Ge1 In1 Te3 (space group P-31m) / rev-vdW-DF2 / theoretical direct band gap 0.519 eV
SrNi2P2 (space group I4/mmm), -1.2% biaxial strain in the (110) plane / GGA-PBEsol / electronic density of states near the Fermi level (within about 0.2 eV) 0.626 states/eV per atom / strain energy per atom 1.543 meV per atom / direction-averaged in-plane stress σ_ip (positive for tension) -1.330 GPa
V3NiN (space group Pm-3m), on the lattice of V3PtN / WC / electronic density of states near the Fermi level (within about 0.2 eV) 1.021 states/eV per atom / largest local magnetic moment (spin contribution) 0.000 μ_B
Ba2 Ca1 S4 Sr1 (space group Cmmm) / DFT-LDA / theoretical energy band gap 2.15 eV
In1 Ni1 Se8 Ti4 (space group F-43m) / GGA-PBEsol / net spin moment 0.13 μB per atom
Hf4 La1 O14 Y3 (space group R-3m), biaxially strained by -0.5% in the (0001) plane / r²SCAN / strain energy per atom 0.842 meV per atom / direction-averaged in-plane stress σ_ip (positive for tension) -1.832 GPa
Ca1 O6 Ru1 Sr2 (space group I4/m), biaxially strained by -2.4% in the (001) plane / HSE12s / volume per atom 12.9 Å3/atom
C1 Fe2 Ge2 La1 Y1 (space group Cm) / SCAN+rVV10 / theoretical energy band gap 0.00 eV
NbAg3 (space group P4/nmm) / r²SCAN-L / theoretical energy band gap 0.00 eV
CdZn7Se8 (space group P3m1) / MACE-MPA-0 (machine-learned potential) / heat of formation -0.70 eV/atom
Co2 N1 Pd1 V1 (space group P4/mmm) / r²SCAN / heat of formation -0.29 eV/atom
Zn2Hg3Te5 (space group I-4m2) / Stillinger-Weber (force field) (remark: without LO-TO splitting) / highest optical phonon frequency at Γ 259 cm-1
Co1 Mn1 Ni1 V1 (space group Pmmm) / DFT-LDA / frequency of the lowest Γ-point optical mode (negative values denote imaginary frequencies) 196.3 cm-1
Ag3 K1 Rb2 Sb2 (space group R-3m), biaxially strained by +2% in the (10-10) plane / evGW@r²SCAN / theoretical direct band gap 2.192 eV
SrNb2O6 (space group Pmma) / M06-SX / theoretical direct band gap 4.578 eV / median energy of optical transitions 8.810 eV; vs measured: SrNb2O6 (P21/c): band gap 4.18 eV (powder, UV-vis diffuse reflectance absorption edge)
Br6 Mg1 Sb1 Tl1 (space group P-31m) / r²SCAN / electron band mass 0.85 mₑ